DFT results

compound & symmetry & case & observed & method & remark & result \\
\hline
CoAl$_3$ & P6$_3$/mmc & +1.5% [0001] uniaxial strain & - & rMS-RPBEl & - & theoretical band-gap energy 0.00 eV \\
Sr2SH2 & P-3m1 & - & - & TPSS & - & m$_h$* (harmonic average over directions) 0.587 m₀ \\
Ru7Ga3 & C2/m & - & - & DFT (r2SCAN) & doubtful: two programs disagree under PBEsol & average nearest-neighbour interatomic distance 2.547 Å \\
Rh$_6$PdCu & C2/m & - & - & DFT-PBEsol & - & volume 13.4 Å³/atom \\
ScInCS & P2/m & - & - & hybrid DFT (HSE06) & - & mean density of states in a window of roughly ±0.2 eV centred on E$_F$ 0.069 states/eV per atom \\
TaMoPt8 & Cmmm & - & - & rMS-RPBEl & doubtful: it includes the strain energy of another functional's geometry & E$_{form}$ -0.31 eV/atom \\
Hg2CdO3 & Cmc21 & - & - & DFT (r2SCAN) & without LO-TO splitting & top zone-centre optical mode 457 1/cm \\
TiSiC$_2$ & P6$_3$mc & - & - & HSE03 & - & theoretical lowest direct bandgap 1.818 eV \\
NiMo & Pm$\bar{3}$m & - & - & EAM (force field) & - & volume 13.7 Å³/atom \\
FeCo9Pt2 & P3m1 & +3% biaxial strain in the (11-20) plane & - & DFT-PBEsol & - & (11$\bar{2}$0) out-of-plane strain -1.907 % \\
WNi$_2$ & Cmcm & (001)-plane biaxial strain: -1% & - & DFT-PBEsol & - & volume 11.9 Å³/atom \\
Pb$_2$MgSe$_3$ & Immm & - & - & SCAN+rVV10 & - & volume 26.2 Å³/atom \\
Pt5Cu3 & Cmmm & - & - & GAM & - & mean density of states in a window of roughly ±0.2 eV centred on E$_F$ 0.882 states/eV per atom \\
Zr$_2$Ni$_{12}$Si$_7$ & P$\bar{3}$ & (11$\bar{2}$0)-plane biaxial strain: -3.6% & - & HSEsol & - & mean density of states in a window of roughly ±0.4 eV centred on E$_F$ 0.333 states/eV per atom \\
ZrSe$_3$ & Cmcm & in the unit cell of TiSe$_3$ & - & r2SCAN+D3(BJ) & - & mean density of states in a window of roughly ±0.2 eV centred on E$_F$ 0.144 states/eV per atom \\
IrPTe & Pmn2$_1$ & - & - & DFT (r2SCAN) & - & volume 19.3 Å³/atom \\
Ti3WRu3Co & P4mm & - & - & PBEsol+DMFT & - & largest screened d-shell local moment in the paramagnetic phase 0.890 μB; instantaneous d-shell moment (maximum over sites) 1.610 μB; quasiparticle mass renormalisation 1.882 \\
ordered PbMgS$_{0.5}$Se$_{1.5}$ & P4mm & (110)-plane biaxial strain: +1.5% & - & hybrid DFT (HSE06) & - & theoretical band-gap energy 1.43 eV \\
ordered WSe$_{0.25}$Te$_{1.75}$ & Pm & +0.8% [100] uniaxial strain & - & r2SCAN+rVV10 & - & effective mass of electrons 0.58 m₀ \\
Fe$_2$ZnSi & P4/mmm & - & - & PBEsol+SOC & - & net magnetization 0.34 μB per atom \\
Se & R$\bar{3}$m & - & Se (P21/c): volume = 29.25 Å³/atom (150 K, diffraction) & BLYP+D3(BJ) & - & volume 26.6 Å³/atom \\
Sc$_7$Ni$_2$Te$_2$ & Imm2 & +1.5% [100] uniaxial strain & - & DFT-PBEsol & - & theoretical band-gap energy 0.00 eV \\
ZrNb$_3$MoN$_5$ & Imm2 & - & - & DFT-PBEsol & - & crystallographic density D$_x$ 8.346 g/cm^3; average nearest-neighbour interatomic distance 2.159 Å; lattice parameter along the a axis 3.088 Å; b 4.345 Å; c-axis length 15.89 Å; average distance from the Mo site to its 6 nearest neighbors 2.192 Å \\
InAu$_2$Sb$_3$ & Imm2 & - & - & DFT (r2SCAN) & - & crystallographic density D$_x$ 8.622 g/cm^3; average nearest-neighbour interatomic distance 2.710 Å; lattice parameter along the a axis 4.313 Å; b 9.865 Å; c-axis length 7.913 Å; average distance from the Au site to its 4 nearest neighbors 2.724 Å \\
BaFeSbO$_6$ & P312 & spin-polarized, FM & - & SCAN & - & maximum local spin moment 2.434 μB \\
TaCo$_4$Al$_5$ & P4/mmm & (001) biaxial strain, ε$_∥$ = +1%, ε$_⊥$ = 0 & - & MACE-MPA-0 (machine-learned potential) & - & energy relative to the unstrained structure 3.299 meV atom⁻¹; mean in-plane stress σ$_∥$ (positive = tensile) 4.110 GPa \\
ordered HfS$_{0.4}$Se$_{0.8}$Te$_{0.8}$ & P3m1 & - & - & r2SCAN+D3(BJ) & - & mean density of states in a window of roughly ±0.4 eV centred on E$_F$ 0.189 states/eV per atom \\
RbLiSiF$_6$ & P312 & - & - & DFT-PBEsol & - & E$_{form}$ -3.18 eV/atom \\
ordered Cd$_{0.75}$Hg$_{0.25}$S$_{0.5}$Te$_{0.5}$ & R3m & - & - & Stillinger-Weber (force field) & - & compression modulus 48 GPa \\
Na2SiSe3 & Cmc21 & +0.5% biaxial strain in the (001) plane & - & DFT-PBEsol & - & theoretical lowest direct bandgap 2.302 eV \\
Xe & Im$\bar{3}$m & at 1.5 GPa & Xe (fcc, Fm-3m) at ambient pressure: exciton binding energy = 1.02 eV (Wannier series Rydberg from n>1 states; n=1 exciton deviates, exciton series spectra); Xe (solid, Fm-3m) at ambient pressure: refractive index = 1.443 (at 546.1 nm, solid at the triple point) & HSE06+BSE & - & binding energy E$_b$ of the lowest-energy direct exciton 0.895 eV; lowest bright exciton energy 6.580 eV; index of refraction at 589 nm (excitons included) 1.767 \\
Pb$_4$CdS$_4$Se & R3m & - & - & MACE-MPA-0 (machine-learned potential) & - & volume 26.4 Å³/atom \\